hexagonal Ge3Si3N8 [P-6] by PET-OMat-S+D3(BJ) (machine-learned potential) => formation energy per atom -0.73 eV atom⁻¹
ZrTiNO [R3m] by r2SCAN => formation energy per atom -2.31 eV atom⁻¹
V5B2Pb [I4/mcm] by LDA (remark: doubtful: it includes the strain energy of another functional's geometry) => formation energy per atom -0.26 eV atom⁻¹
orthorhombic MgZn4S4O [Imm2] by LDA (remark: doubtful: it includes the strain energy of another functional's geometry) => formation energy per atom -1.20 eV atom⁻¹
rhombohedral CdHgSSe [R3m] by PET-OMat-S (machine-learned potential) => formation energy per atom -0.40 eV atom⁻¹
alpha-Al2O3 [R-3c] by MACE-MPA-0+D3(BJ) (machine-learned potential) => formation energy per atom -3.26 eV atom⁻¹; vs expt.: formation enthalpy = -1669.8 kJ/mol (α, 298 K)
CdI2-type VTe2 by MACE-MPA-0 (machine-learned potential) (remark: doubtful: it includes the strain energy of another functional's geometry) => formation energy per atom -0.29 eV atom⁻¹
Ti4CS [I-4m2] by PET-OMat-S (machine-learned potential) => formation energy per atom -0.67 eV atom⁻¹
CaI2 [Pnnm] by LDA (remark: doubtful: it includes the strain energy of another functional's geometry) => formation energy per atom -1.94 eV atom⁻¹; vs expt.: CaI2 (P-3m1): formation enthalpy = -127.8 kcal/mol
Na2LiN3O6 [Imm2] by LDA (remark: doubtful: it includes the strain energy of another functional's geometry) => formation energy per atom -1.13 eV atom⁻¹
trigonal SiSe2 [P3_121] by PBEsol => formation energy per atom -0.30 eV atom⁻¹; vs expt.: SiSe2 (Ibam): formation enthalpy = -180 kJ/mol (298 K, thermochemical tables)
monoclinic SnSiGeN4 [P2_1/m] by MACE-MPA-0+D3(BJ) (machine-learned potential) => formation energy per atom -0.42 eV atom⁻¹
Hf2Ti2C3N [R3m] by PBE (remark: doubtful: it includes the strain energy of another functional's geometry) => formation energy per atom -1.20 eV atom⁻¹
HfOs2 [P63/mmc] by PBE => formation energy per atom -0.39 eV atom⁻¹
rhombohedral Pb2HfTiO6 (lead hafnium titanium oxide) [R3m] by MACE-MPA-0 (machine-learned potential) => formation energy per atom -2.59 eV atom⁻¹
Zn2GeSiN4 [Pc] by PET-MAD-S 1.6 (machine-learned potential) => formation energy per atom -0.68 eV atom⁻¹
tetragonal Al2AsPO8 [I-4] by MACE-MPA-0 (machine-learned potential) => formation energy per atom -2.50 eV atom⁻¹
Pt2STe [P21/m] by PBEsol => formation energy per atom -0.32 eV atom⁻¹
monoclinic TiHfCN [Pm] by PBEsol => formation energy per atom -1.48 eV atom⁻¹
HfTa4C5 [R-3m] by r2SCAN => formation energy per atom -0.84 eV atom⁻¹
orthorhombic Li3PSe2S2 [Fmm2] by SevenNet-0+D3(BJ) (machine-learned potential) => formation energy per atom -0.89 eV atom⁻¹
frankdicksonite (BaF2) by PET-MAD-S 1.6 (machine-learned potential) => formation energy per atom -4.23 eV atom⁻¹; vs expt.: formation enthalpy = -1207.1 kJ/mol (298 K)
Y4BiSb3 [Pm-3m] by AM05 (remark: doubtful: it includes the strain energy of another functional's geometry) => formation energy per atom -1.09 eV atom⁻¹
α-PbO2-type SnO2 by PBE => formation energy per atom -1.62 eV atom⁻¹; vs expt.: SnO2 (rutile, P42/mnm): formation enthalpy = -138.8 kcal/mol